Task: estimate the SevenNet-0 (machine-learned potential) result for Cd1 Gd2 O4 in I4/mmm (at 4 GPa).
Answer: V/N 14.1 Å^3/atom

Task: estimate the PBE+D3(BJ) result for S5 Se3 Sn4 in Pm (remark: doubtful).
Answer: electron effective mass m* 0.33 m_0

Q: What does r2SCAN meta-GGA give for Be1 La2 Sb2 Te1 in P-6m2 (at 1.5 GPa)?
A: The hole eff. mass (directional harmonic avg.) is 0.455 m_0.

Q: What does PBE+D3 give for Au4 In3 Sn1 in Pmm2 (-2.4% uniaxial strain along [001])?
A: The near-Fermi-level density of states (DOS, window half-width ≈ 0.2 eV) is 0.325 states/eV per atom.

Q: What does PET-OMat-S+D3(BJ) (machine-learned potential) give for Mg1 O2 Zn1 in P3m1 (+1% biaxial strain in the (0001) plane)?
A: The V/N is 12.1 Å^3/atom.

Task: estimate the GGA-PBEsol result for Al1 Ga2 N3 in Cm.
Answer: theoretical density 5.213 g/cm3, mean nearest-neighbour (NN) spacing 1.912 angstrom, lattice constant a 5.458 angstrom, b lattice parameter 9.455 angstrom, unit-cell edge length c 5.458 angstrom and conventional unit cell angle β 109.5 °

Q: What does GGA-PBE give for Mo1 N2 W1 in P3m1 (+2% biaxial strain in the (0001) plane)?
A: The near-Fermi-level density of states (DOS, window half-width ≈ 0.4 eV) is 0.391 states/eV per atom and the mean biaxial stress (tension positive) is 10.65 GPa.

Q: What does GGA-PBE give for Hf2 N5 Ti2 Zr1 in Imm2 (+1.6% biaxial strain in the (100) plane)?
A: The near-Fermi-level density of states (DOS, window half-width ≈ 0.2 eV) is 0.412 states/eV per atom, the strain energy is 9.021 meV atom⁻¹ and the mean biaxial stress (tension positive) is 8.105 GPa.

Task: estimate the GGA-PBE result for Ni3 S2 in R32 (+3% biaxial strain in the (0001) plane).
Answer: softest optical mode frequency at q = 0 (negative if unstable) 157.3 cm⁻¹

Task: estimate the PET-OMAD-S (machine-learned potential) result for Al1 Ga3 In2 P6 in Cm (-1.5% uniaxial strain along [010]).
Answer: strain energy 1.647 meV atom⁻¹ and uniaxial stress (tension positive) -1.595 GPa

Q: What does GGA-PBE give for CoMnVS4 in Imma?
A: The V/N is 17.1 Å^3/atom.

Task: estimate the RPBE result for HfTi3O8 in C222.
Answer: electron effective mass m* 0.77 m_0

Q: What does GGA-PBEsol give for Ge1 Si3 W2 in Amm2 (-1% uniaxial strain along [100]) (remark: doubtful: the k-mesh, or the interpolation on it, may be too coarse)?
A: The near-Fermi-level density of states (DOS, window half-width ≈ 0.2 eV) is 0.129 states/eV per atom.

Q: What does HSE03 give for Bi1 F6 K1 Rb2 in Fm-3m?
A: The calculated E_gap is 5.90 eV.

In the lab, unstrained NbSe2 (P-6m2) shows a volume of 21.56 Å³/atom (diffraction).
Q: What does optB88-vdW give for 1T-NbSe2 (-3% biaxial strain in the (0001) plane)?
A: The V/N is 21.3 Å^3/atom.

Task: estimate the GGA-PBEsol result for cubic Ti2C.
Answer: near-Fermi-level density of states (DOS, window half-width ≈ 0.4 eV) 0.521 states/eV per atom, Hill shear modulus 83.75 GPa, VRH Young's modulus 211.8 GPa, c11 214.7 GPa, c12 117.8 GPa and c44 120.8 GPa